DFT results

Compound  Space group  System  experiment  Theory  Remark  Static dielectric constant ε_0
LiZnH3  No. 167  -  -  GGA-PBEsol  doubtful: two programs disagree under PBEsol  24.7
trirutile zinc tantalate  -  -  ZnTa2O6 (Pbcn): static permittivity 38 (ceramic, at microwave frequency)  r²SCAN  -  39.2
K4HClBr2  No. 10  -  -  r²SCAN  -  6.3
Sr2ScAuO6  No. 225  fixed Ba2ScAuO6 cell  -  r2SCAN+D3(BJ)  -  44.6
K2AgNbO4  No. 82  fixed K2NaNbO4 cell  -  GGA-PBEsol  -  8.1
Ba3TiSn2O9  No. 164  -  -  GGA-PBEsol  -  31.6
KGaSiS4  I-4  -  -  GGA-PBEsol  -  7.8
zinc-blende ZnSe  No. 216  external pressure of 0.5 GPa  ZnSe (cubic, F-43m) at ambient pressure: static permittivity 9.1 (300 K)  GGA-PBEsol  doubtful  10.2
wolframite-type magnesium molybdate  -  -  MgMoO4 (C2/m): static permittivity 7 (polycrystal, microwave measurement)  GGA-PBEsol  -  15.1
Al2Se2Te  No. 109  [100] axis strained uniaxially by -1.5%  -  GGA-PBEsol  -  8.8
Na4GaBr5  No. 87  -  -  GGA-PBEsol  -  11.4
K4H3F  No. 139  -  -  r²SCAN  -  6.9
MgCdZn4Se2Te4  No. 21  -  -  r²SCAN  -  10.0
stishovite (silica)  -  -  SiO2 (amorphous): static permittivity 3.78 (298 K)  GGA-PBEsol  -  10.9
Rb3ClBr2  No. 71  -  -  r²SCAN  -  4.9
AlSb  F-43m  -  static permittivity 11 (300 K)  GGA-PBEsol  -  13.3
gallium(III) sulfide (Ga2S3)  No. 148  -  Ga2S3 (γ, F-43m): static permittivity 7.5 (298 K, infrared reflectivity)  GGA-PBEsol  doubtful  27.9
BeCdO2  No. 26  -  -  N12  -  10.3
KNaBa2Br6  No. 146  +0.75% (0001) biaxial strain  -  GGA-PBEsol  -  6.3
scandium vanadate (ScVO4)  No. 13  -  -  GGA-PBEsol  -  37.8
RbK2ReO4  No. 82  external pressure of 10 GPa  -  r²SCAN  -  6.1
CsK3Au2Bi2  No. 6  -  -  r²SCAN  doubtful  13.7
Zr3GeO8  No. 121  -  -  r²SCAN  -  23.1
Ca6ZrSe8  No. 225  -1.2% (111) biaxial strain  -  GGA-PBEsol  -  13.6